Calculated properties

Calculations on Co2Pt3Ni2 [#107] (+1.2% [110] uniaxial strain) with PBEsol yield an average volume per atom of 12.6 Å³ per atom.
Calculations on BiTe [#225] with MS1 yield an average volume per atom of 32.9 Å³ per atom. In experiments on it, the volume is 33.85 Å³/atom (diffraction).
Calculations on Si [R-3m] with r2SCAN yield an average volume per atom of 13.9 Å³ per atom. When Si (Fd-3m) is measured, the volume is 20.02 Å³/atom (diffraction).
With r2SCAN, we obtain for ordered Cd0.2Hg0.8Se0.3S0.1Te0.6 [#6] an average volume per atom of 32.7 Å³ per atom.
With r2SCAN, we obtain for ordered HfW0.5Mo0.5Cr [#12] an average volume per atom of 16.3 Å³ per atom.
Calculations on In6NSb2PAs2 [#8] (-1.2% (001) biaxial strain) with r2SCAN yield an average volume per atom of 27.1 Å³ per atom.
Calculations on AuRh7 [#225] with PBEsol yield an average volume per atom of 13.9 Å³ per atom.
With MEAM (force field), we obtain for Mn2FeCo [Amm2] (+0.5% biaxial strain in the (001) plane) an average volume per atom of 11.9 Å³ per atom.